Computed values

When a (010) surface slab of ordered Cs$_{0.5}$Rb$_{0.5}$ (approximately 13 Å thick, indexed in the ordered unit cell, with Na on the outermost Cs sites) is calculated with DFT (PBEsol), the computed E$_{gap}$ is 0.00 eV.
In the lab, bulk TiO2 (phase not stated) shows a band gap of 3.0 eV (298 K). When the (001) surface of TiO2 [Pnma] (18.1 Å film) is calculated with WC, the computed E$_{gap}$ is 2.39 eV.
We ran AM05 on BiAg$_{6}$SbSe$_{6}$ [R3, #146] and found that its computed E$_{gap}$ is 0.38 eV.
When TaAgK$_{2}$S$_{4}$(010) [Fddd, #70] (film thickness 16.9 Å) is calculated with DFT (PBE), the computed E$_{gap}$ is 1.84 eV.
When Sr$_{2}$OS(11$\bar{2}$0) [R$\bar{3}$m, #166] (film thickness 7.8 Å) is calculated with PBE0@PBE, the computed E$_{gap}$ is 3.96 eV.
When BeLiP(100) [P4/nmm, #129] (film thickness 9.0 Å) is calculated with HSE06@PBE, the computed E$_{gap}$ is 2.02 eV.
We ran PBE0@PBE on SnF$_{2}$ [P4$_{1}$2$_{1}$2, #92] and found that its computed E$_{gap}$ is 4.91 eV.
We ran DFT (PBEsol) on ordered Rb$_{0.4}$K$_{0.6}$Cl [C2/m, #12] and found that its computed E$_{gap}$ is 4.97 eV.
When ordered Ta$_{0.2}$Nb$_{0.8}$Ru(100) [C2/m, #12] (film thickness 13.2 Å) is calculated with DFT (r2SCAN), the computed E$_{gap}$ is 0.00 eV.
When InC [P6$_{3}$/mmc, #194] is calculated with DFT (r2SCAN), the computed E$_{gap}$ is 0.00 eV.
Experiment gives bulk CdZnSe2 (alloy, F-43m) a band gap of 2.1 eV (experimental value quoted from Adachi's 2009 compilation). When the (010) surface of CdZnSe2 [Cm] (10.3 Å film) is calculated with hybrid DFT (HSE06), the computed E$_{gap}$ is 2.62 eV.
We ran DFT (PBE) on CdPbSeTe(11$\bar{2}$0) [R3m, #160] (film thickness 8.7 Å) and found that its computed E$_{gap}$ is 1.66 eV.
We ran r2SCAN+rVV10 on a two-dimensional structure of Pt$_{4}$O$_{4}$SeS$_{3}$ [P3m1, #156] (number of layers: 2) and found that its computed E$_{gap}$ is 0.00 eV.
When In₂AlGaO₆ [R3] is calculated with GW (G0W0 from PBEsol), the computed E$_{gap}$ is 3.72 eV.
When RuSi$_{2}$ [Fm$\bar{3}$m, #225] is calculated with AM05, the computed E$_{gap}$ is 0.00 eV.
When Ge-III(001) (H-capped slab of thickness 7.2 Å) is calculated with hybrid DFT (HSE06), the computed E$_{gap}$ is 2.04 eV.
Experiment gives bulk GaCuSe2 (chalcopyrite, I-42d) a band gap of 1.68 eV. When chalcopyrite GaCuSe$_{2}$(110) (film thickness 7.8 Å) is calculated with hybrid DFT (HSE06), the computed E$_{gap}$ is 2.20 eV.
When ordered AlAs$_{0.5}$Sb$_{0.5}$ [R3m, #160] is calculated with DFT (PBE), the computed E$_{gap}$ is 0.46 eV.
When the (11-20) surface of YAlO3 [R-3c] (10.6 Å film) is calculated with HSEsol, the computed E$_{gap}$ is 5.50 eV.
When a (11$\bar{2}$0) surface slab of Y$_{2}$CSe (approximately 7 Å thick, indexed in the ordered unit cell, with S on the outermost Se sites) is calculated with DFT (PBE), the computed E$_{gap}$ is 0.79 eV.
When ZnSe (F-43m) is measured, the band gap is 2.82 eV. We ran hybrid DFT (HSE06) on ZnSe and found that its computed E$_{gap}$ is 2.71 eV.
We ran optB88-vdW on SnLa$_{2}$(10$\bar{1}$0) [P6$_{3}$/mmc, #194] (film thickness 19.7 Å) and found that its computed E$_{gap}$ is 0.00 eV.
When SnSi$_{2}$Ge$_{3}$ [P3m1, #156] is calculated with DFT (r2SCAN) (remark: doubtful: the gap is so narrow that the bands may be crossed or inverted), the computed E$_{gap}$ is 0.13 eV.
We ran RPBE on In3PAsSb [Imm2] and found that its computed E$_{gap}$ is 0.00 eV.